- Ba<sub>2</sub>Hf<sub>2</sub>P<sub>3</sub>Br<sub>3</sub> (P-6m2, no. 187): PBE density of states within about 0.2 eV of the Fermi level 0.215 states/eV per atom
- Sc2ZnSnO6 (P-6m2): rigid-ion Morse (force field) volume 12 Å³/atom
- ordered Hf<sub>0.5</sub>Ti<sub>0.5</sub>GeO<sub>4</sub> (C2/m, no. 12): PBEsol hole mass (harmonic mean over directions) 1.746 m_e
- ordered Si<sub>0.1</sub>Ge<sub>0.9</sub> (Imm2, no. 44): PBE lowest optical phonon at the zone centre (negative if imaginary) 65.67 cm⁻¹
- Hg2ZnTe3 (C2), +0.5% uniaxial strain along [001]: PBEsol longest distance from Hg to its first shell of neighbours 2.738 Å, mean transverse strain -0.183 %
- ScBiO2Te (I4mm): PBE formation energy -1.8 eV/atom
- zinc scandium sulfide ZnSc<sub>2</sub>S<sub>4</sub>, sheet: PBE (remark: doubtful) density of states within about 0.2 eV of the Fermi level 0.308 states/eV per atom
- thallium cadmium tin telluride Tl<sub>2</sub>CdSnTe<sub>4</sub> (I-42m, no. 121), under uniaxial strain of +0.75% in the [110] direction: PBE lattice constant a 8.714 Å, lattice constant c 7.301 Å, density 6.891 g/cm³, mean distance to the nearest neighbour 3.034 Å, shortest distance from Tl to its first shell of neighbours 3.647 Å, longest distance from Tl to its first shell of neighbours 3.737 Å; vs experiment: unstrained Tl2CdSnTe4 (I-42m): a = 8.425 Å
- Ni-Au-Pd-In compound NiAuPd<sub>2</sub>In<sub>2</sub> (P3m1, no. 156): BLYP volume 18 Å³/atom
- ordered Cs<sub>0.5</sub>K<sub>0.5</sub>CaSb (Pmmm, no. 47): PET-MAD-S 1.6 (machine-learned potential) formation energy -0.7 eV/atom
- silver vanadium fluoride AgV<sub>3</sub>F<sub>10</sub> (Fdd2, no. 43): r2SCAN largest spin moment on one atom 1.920 μB
- ordered MnSe<sub>0.5</sub>Te<sub>0.5</sub> (C222, no. 21): HSEsol largest spin moment on one atom 4.250 μB